{"formula": "PdPt2Zn", "sg": "P4/mmm", "xc": "r2SCAN meta-GGA", "enthalpy of formation [eV atom⁻¹]": -0.35}
{"formula": "Cs2CaThS4", "sg": "P2/m", "xc": "r2SCAN meta-GGA", "Eg (r2SCAN, no SOC) [eV]": 2.47}
{"formula": "tetragonal MgMnVF6", "sg": "P42nm, No. 102", "xc": "r2SCAN+U", "mean atomic spin moment of manganese including its induced spin density [μB]": 5, "mean atomic spin moment of vanadium including its induced spin density [μB]": 3}
{"formula": "PtAu2F8", "sg": "P21/c", "xc": "r2SCAN meta-GGA", "me* [mₑ]": 3.20}
{"formula": "triclinic LiCrV(PO4)2(OH)2", "sg": "P1, No. 1", "xc": "HSE06 hybrid DFT", "calculated band gap Eg [eV]": 2.56}
{"formula": "monoclinic YRhF7", "sg": "P21/c, No. 14", "xc": "r2SCAN meta-GGA", "bulk modulus B [GPa]": 55}
{"formula": "monoclinic C6H4AgNO2", "sg": "P21/c, No. 14", "xc": "r2SCAN+rVV10", "minimum carbon–hydrogen bond distance d_min [angstrom]": 1.08, "minimum carbon–oxygen bond distance d_min [angstrom]": 1.23, "minimum carbon–nitrogen bond distance d_min [angstrom]": 1.34, "distance between nearest carbon atoms [angstrom]": 1.38, "minimum silver–nitrogen bond distance d_min [angstrom]": 2.18}
{"formula": "orthorhombic HgBr2", "sg": "Cmc21, No. 36", "xc": "r2SCAN+rVV10", "atomic volume [Å³/atom]": 31.5, "experimental value": "volume = 32.73 Å³/atom (diffraction)"}
{"formula": "orthorhombic HfTa3Ga2", "sg": "Fmm2, No. 42", "xc": "r2SCAN meta-GGA", "single-crystal elastic constant C44 [GPa]": 89.9, "single-crystal elastic constant C55 [GPa]": 147, "single-crystal elastic constant C66 [GPa]": 148}
{"formula": "Mg4GaSn", "sg": "C2/m", "xc": "r2SCAN meta-GGA", "bare Drude plasma energy [eV]": 7.57, "unscreened plasma energy (minimum over polarisation directions) [eV]": 7.23, "lowest volume plasmon energy Ep [eV]": 12.49, "plasmonic figure of merit −ε′/ε″ at 633 nm": 0.44, "total solar absorptance of an opaque surface [%]": 20, "light transmittance τv of a 10 nm layer [%]": 11}
{"formula": "triclinic Zn2MnSbO6", "sg": "P1, No. 1", "xc": "r2SCAN+U", "bulk modulus B [GPa]": 177}
{"formula": "orthorhombic NiAu6Zn5", "sg": "Immm, No. 71", "xc": "r2SCAN meta-GGA", "plasma energy [eV]": 7.00, "vF,rms [×10⁵ m/s]": 9.29, "interconnect figure of merit ρλ [×10⁻¹⁶ Ω m²]": 9.87, "min. plasma freq. [eV]": 6.67, "maximum plasma frequency [eV]": 7.32, "ρλ along the most favorable axis [×10⁻¹⁶ Ω m²]": 9.06}